Calculated properties

Sc2AlN3 in I4/mmm, no. 139, uniaxial [001] strain of +1.5%
functional: DFT (PBEsol)
V/N: 10.5 Å^3/atom

La2Pt2Cd in C2/m
functional: DFT (PBEsol)
V/N: 23.2 Å^3/atom

Ca2PtNiN in P4/mmm
functional: DFT (r2SCAN)
V/N: 17.3 Å^3/atom

MoS3 in P6_3, no. 173
functional: DFT (PBEsol)
V/N: 20.0 Å^3/atom

AuZn2Ga in P4/mmm, no. 123
functional: DFT (PBEsol)
V/N: 15.6 Å^3/atom

Ni2MgSb in Fm-3m, no. 225
functional: MACE-MPA-0 (machine-learned potential)
V/N: 14.9 Å^3/atom
observed: volume = 13.84 Å³/atom (diffraction)

CrCo2 in P63/mmc
functional: hybrid DFT (HSE06)
V/N: 10.2 Å^3/atom

Ti3RuCN3 in P4mm, no. 99
functional: PET-MAD-S 1.6 (machine-learned potential)
V/N: 9.7 Å^3/atom

La2AgCu in Fm-3m, no. 225
functional: DFT (PBEsol)
V/N: 24.9 Å^3/atom

ordered KLiSe0.25S0.25Te0.5 in I4mm, no. 107
functional: DFT (r2SCAN)
V/N: 26.5 Å^3/atom

BaAsH in R3m, no. 160
functional: DFT (PBEsol)
V/N: 25.1 Å^3/atom

Co4CuAgAl2 in Cmmm, no. 65, (001) in-plane biaxial strain of +1.5%
functional: DFT (r2SCAN)
V/N: 12.8 Å^3/atom

SrCuSi3 in I4mm, no. 107
functional: hybrid DFT (HSE06)
V/N: 18.1 Å^3/atom

NbRh5 in Cmmm, +2.4% biaxial strain in the (001) plane
functional: HISS
V/N: 14.3 Å^3/atom

HfZr2Ag in P4/mmm, no. 123
functional: PET-OMat-S (machine-learned potential)
V/N: 21.5 Å^3/atom

HfNi5Al4 in P4/mmm, no. 123
functional: hybrid DFT (HSE06)
V/N: 12.6 Å^3/atom

Pd2Ni4AgAuSn4 in Immm, no. 71
functional: DFT (PBEsol)
V/N: 17.5 Å^3/atom

ordered NbAs0.25P0.75 in C2, no. 5
functional: PET-OMat-S (machine-learned potential)
V/N: 16.6 Å^3/atom

K2Ba2BiSb in P-4m2, -2.25% biaxial strain in the (100) plane
functional: CHGNet 0.3.0+D3(BJ) (machine-learned potential)
V/N: 45.5 Å^3/atom

ordered Mg0.8Zn0.2O in R-3m, no. 166, 3 GPa
functional: rigid-ion Morse (force field)
V/N: 9.3 Å^3/atom

MnZnO2 in P-4m2
functional: DFT (PBEsol)
V/N: 12.4 Å^3/atom

InP in Cmc2_1, no. 36
functional: r2SCANh
V/N: 25.6 Å^3/atom
observed: InP (F-43m): volume = 25.27 Å³/atom (diffraction)

NiSi in Pmmn, no. 59
functional: BEEF-vdW
V/N: 11.7 Å^3/atom
observed: NiSi (Pnma): volume = 12.09 Å³/atom (diffraction)

AgGaTe2 in I-42d, no. 122
functional: hybrid DFT (HSE06)
V/N: 30.8 Å^3/atom
observed: volume = 29.51 Å³/atom (diffraction)

Hf2TiCN2 in I4/mmm, no. 139
functional: PET-OMAD-S (machine-learned potential)
V/N: 11.0 Å^3/atom

Y3ZnHgIn in I4/mmm
functional: HSE12s
V/N: 25.3 Å^3/atom

Ca2In2Se5 in P-3m1, no. 164
functional: HSE06+D3
V/N: 28.7 Å^3/atom

La2Ni2O3N in Fmmm, no. 69
functional: hybrid DFT (HSE06)
V/N: 13.1 Å^3/atom

Sr2SF2 in P-3m1, no. 164
functional: DFT (PBEsol)
V/N: 20.2 Å^3/atom

VNb2CN2 in I4/mmm, no. 139
functional: GAM
V/N: 10.7 Å^3/atom

VNi2Si2 in I4/mmm
functional: HSE12s
remark: doubtful
V/N: 12.5 Å^3/atom

Ti4CP2N in P-3m1, no. 164
functional: mBEEF
V/N: 12.2 Å^3/atom